Simulation summary

## MgZn4S5 (R3m), +3% biaxial strain parallel to (0001)
PBE+D3(BJ) results
calculated smallest direct gap: 1.878 eV

## AgCrS2 (R3m), +2% uniaxial strain along [0001], other dimensions held
r²SCAN results
mean NN distance: 2.425 angstrom
d_min(Cr–first shell): 2.400 angstrom
maximum first-shell Cr–neighbour separation r_max: 2.453 angstrom

## AlB3N4 (C2/m), (001) plane strained biaxially by +1%, remaining dimensions unchanged
PBE0@PBE results
calculated smallest direct gap: 4.857 eV

## Ta2SiGe (Pmm2), uniaxial strain ε = +1.5% along [010]
PET-OMAD-S (machine-learned potential) results
lowest optical-branch frequency at the BZ center (negative for an imaginary mode): 117.6 1/cm

## InGaO3 (Cm), ε = +1.6% along [001], all other strain components zero
r²SCAN results
electron effective mass: 0.21 m0

## WMoS4, two-dimensional (2D) nanosheet
AM05 results
electron affinity: 3.93 eV

## Sn3S4Se2 (P-3m1)
B3LYP results
calculated smallest direct gap: 2.274 eV

## Mo (Im-3m), at 20 GPa
GGA-PBE results
average DOS within approximately ±0.2 eV of the Fermi level: 0.597 states/eV per atom
mean Fermi velocity ⟨v_F⟩: 8.536 10⁵ m/s
direction-averaged Drude plasma frequency: 9.549 eV
ρ_0λ averaged over transport directions: 5.334 10⁻¹⁶ Ω m²
lab value: Mo (Im-3m): product of resistivity and mean free path 6.2 10⁻¹⁶ Ω m² (film, 295 K, by Fuchs' model, Fuchs-Sondheimer fit of resistivity against thickness); Mo (Im-3m) at ambient pressure: plasma energy 7.2 eV (295 K, Drude fit)

## h-BN, (0001) plane strained biaxially by +2%, remaining dimensions unchanged
DFT-LDA results
energy relative to the unstrained structure: 23.37 meV atom⁻¹
direction-averaged in-plane stress σ_ip (positive for tension): 20.65 GPa

## Hf3TiO8 (P-4m2)
DFT-LDA results
V/N: 10.3 Å3/atom

## cubic CsO4Cl, uniaxial strain ε = +1% along [110]
GGA-PBE results
lowest optical-branch frequency at the BZ center (negative for an imaginary mode): 12.29 1/cm
mean electronic dielectric constant ε_∞: 2.086
directionally averaged long-wavelength refractive index: 1.444
lab value: unstrained CsO4Cl (Pnma): refractive index 1.479 (at 589 nm)

## HfSn3O8 (C2/m)
GGA-PBE results
ρ: 7.272 g/cc
mean NN distance: 2.085 angstrom
cell length a: 9.665 angstrom
lattice parameter b: 6.477 angstrom
length of lattice vector c: 4.834 angstrom
lattice parameter β (conventional cell): 90.17 degrees

## Ba2LaNbO6 (C2/m)
GGA-PBEsol results
cell length a: 10.47 angstrom
lattice parameter b: 6.054 angstrom
length of lattice vector c: 6.145 angstrom
ρ: 6.277 g/cc
mean NN distance: 2.175 angstrom
lattice parameter β (conventional cell): 125.1 degrees

## tetragonal FeTe (P4/nmm)
r2SCAN+rVV10 results
average DOS within approximately ±0.2 eV of the Fermi level: 0.564 states/eV per atom
mean Fermi velocity ⟨v_F⟩: 4.009 10⁵ m/s
spin polarization near E_F: 25.56 %
maximum atom-resolved spin moment: 2.588 Bohr magnetons
lab value: ordered moment 2 μB (for Fe, approximate value, slight excess Fe, neutron diffraction)

## Au2AgIn (Pmm2)
revTPSS results
remark: doubtful: it includes the strain energy of another functional's geometry
formation energy from the elements: -0.13 eV atom⁻¹

## CdZnGa4O8 (F-43m), uniaxial strain ε = +2% along [001]
GGA-PBEsol results
energy relative to the unstrained structure: 1.305 meV atom⁻¹
uniaxial stress (tension positive): 2.190 GPa